Calculated properties

| crystal | symmetry | case | experimental value | functional | remark | result |
|---|---|---|---|---|---|---|
| trigonal AlIn2P3 | P3m1 | in the unit cell of In2AlAs3 | - | GGA-PBEsol | - | mean electron effective mass 0.05 m_e |
| rutile germanium oxide | - | +1% (001) biaxial strain | - | GGA-PBEsol | - | hole mass (harmonic mean over directions) 1.292 m_e; energy relative to the unstrained cell 1.774 meV/atom; mean in-plane stress, positive in tension 3.389 GPa |
| trigonal ScRhLi2O4 | P-3m1 | at 5 gigapascals | - | GGA-PBEsol | - | change in volume -3.497 % |
| hexagonal CuNb | P-6m2 | - | - | SCAN | - | formation energy 0.3 eV/atom |
| rhombohedral HgMgSe2 | R3m | in the unit cell of MgHgS2 | - | PBE0@PBE | - | computed smallest direct gap 2.091 eV |
| tetragonal Co6NbMo | P4/mmm | - | - | PET-OMat-S (machine-learned potential) | without LO-TO splitting | highest zone-center phonon frequency 246 cm-1 |
| gallium(II) selenide (GaSe) | - | 2D form | - | HSE06@PBE | - | computed band gap 2.8 eV |
| MnCo4Ni3 | P-4m2 | -2% uniaxial strain along [001] | - | GGA-PBEsol | - | density of states within about 0.2 eV of the Fermi level 1.087 states/eV per atom; spin polarisation near the Fermi level -39.94 %; largest spin moment on one atom 2.904 μB |
| trigonal AlGaN2 | P3m1 | - | - | GLLB-SC | - | mean electron effective mass 0.25 m_e |
| trigonal Al3In3N5P | P3m1 | (0001) biaxial strain, ε∥ = +2.4%, ε⊥ = 0 | - | GGA-PBEsol | - | computed band gap 0.0 eV |
| triclinic Te4Se5 | P1 | ordered, space group P1, 22% unlike pairs | - | GGA-PBEsol | - | formation energy 0.0 eV/atom |
| rhombohedral GaAuSeTe | R3m | - | - | GGA-PBEsol | - | formation energy -0.2 eV/atom |
| tetragonal NbSnSr2O6 | P4/mmm | at 9 gigapascals | - | GGA-PBEsol | - | volume 13 Å³/atom |
| fcc titanium | - | - | - | GGA-PBEsol | - | density of states within about 0.4 eV of the Fermi level 1.613 states/eV per atom |
| AgCuAl2 | P-6m2 | +3% biaxial strain in the (10-10) plane | - | BLYP | - | computed band gap 0.0 eV |
| zinc-blende cadmium(II) sulfide | F-43m | at 8 gigapascals | CdS (cubic, F-43m) at ambient pressure: density = 4.82 g/cm³; CdS (zincblende, F-43m) at ambient pressure: a = 5.835 Å | GGA-PBEsol | - | lattice constant a 5.638 Å; density 5.354 g/cm³; mean distance to the nearest neighbour 2.441 Å; shortest distance from Cd to its first shell of neighbours 2.441 Å; longest distance from Cd to its first shell of neighbours 2.441 Å; change in volume -9.755 % |
| cubic MoCaSr2O6 | Fm-3m | at 3 gigapascals | - | PET-OMat-S (machine-learned potential) | without LO-TO splitting | highest zone-center phonon frequency 827 cm-1 |
| monoclinic HfO2 | P21/c | -3% uniaxial strain along [100] | unstrained HfO2 (P21/c): volume = 11.53 Å³/atom (diffraction) | SevenNet-l3i5 (machine-learned potential) | - | volume 12 Å³/atom |
| hexagonal Ga5C3N | P6_3mc | - | - | GGA-PBEsol | - | density 6.071 g/cm³; mean distance to the nearest neighbour 1.968 Å; lattice constant a 3.330 Å; lattice constant c 22.71 Å; mean distance from the Ga site to its first shell of neighbours 2.005 Å |
| NaNO2 | Imm2 | -0.8% uniaxial strain along [010] | unstrained NaNO2 (Imm2): optical gap = 3.14 eV (293 K) | HSE06@PBE | - | computed smallest direct gap 4.619 eV |
| rock-salt ytterbium(II) selenide | Fm-3m | +1% (001) biaxial strain | - | TPSS | 4f levels left out | energy relative to the unstrained cell 2.207 meV/atom; mean in-plane stress, positive in tension 1.364 GPa |
| AgSe3 | P4/mmm | - | - | PET-OMat-S (machine-learned potential) | doubtful: it includes the strain energy of another functional's geometry | formation energy 0.2 eV/atom |
| trigonal Ni2CoSi6 | P-3m1 | +1.5% (0001) biaxial strain | - | GGA-PBE | - | strain normal to the (0001) plane -0.685 % |
| zinc-blende aluminium antimonide | - | - | highest zone-centre phonon = 319 cm⁻¹ (infrared reststrahlen reflectivity) | GGA-PBEsol | without LO-TO splitting | highest zone-center phonon frequency 311 cm-1 |
| monoclinic InYN2 | P2_1/m | +3% (010) biaxial strain | - | GGA-PBEsol | - | volume 14 Å³/atom |
| tetragonal WMoN2 | P4/mmm | - | - | AM05 | - | density of states within about 0.2 eV of the Fermi level 0.658 states/eV per atom; mean Fermi velocity 5.816 10⁵ m/s |
| rhombohedral GeBiSbS4 | R3m | - | - | rev-vdW-DF2 | doubtful: the gap is so narrow that the bands may be inverted | mean electron effective mass 1.30 m_e |
| trigonal Ga3In2YSc3N9 | P31m | - | - | HSEsol | - | computed smallest direct gap 3.192 eV |
| hexagonal PdBi | P6_3/mmc | uniaxial strain ε = +0.8% along [1-100] | unstrained PdBi (orthorhombic, Cmc21): band gap = 0 eV (a metal, no gap) | RPBE | - | computed band gap 0.0 eV |
| tetragonal MnAuSrAs2 | I-4m2 | [001], [100] shear strain component = +3.6% | - | MACE-MPA-0 (machine-learned potential) | - | energy relative to the unstrained cell 1.021 meV/atom; shear stress 0.416 GPa |
| orthorhombic Mg2Cd2S3Te | Pmmm | at 2 gigapascals | - | GGA-PBEsol | - | density of states within about 0.2 eV of the Fermi level 0.082 states/eV per atom |
| orthorhombic B4P2AsSb | Pmm2 | - | - | GLLB-SC | - | hole mass (harmonic mean over directions) 0.270 m_e |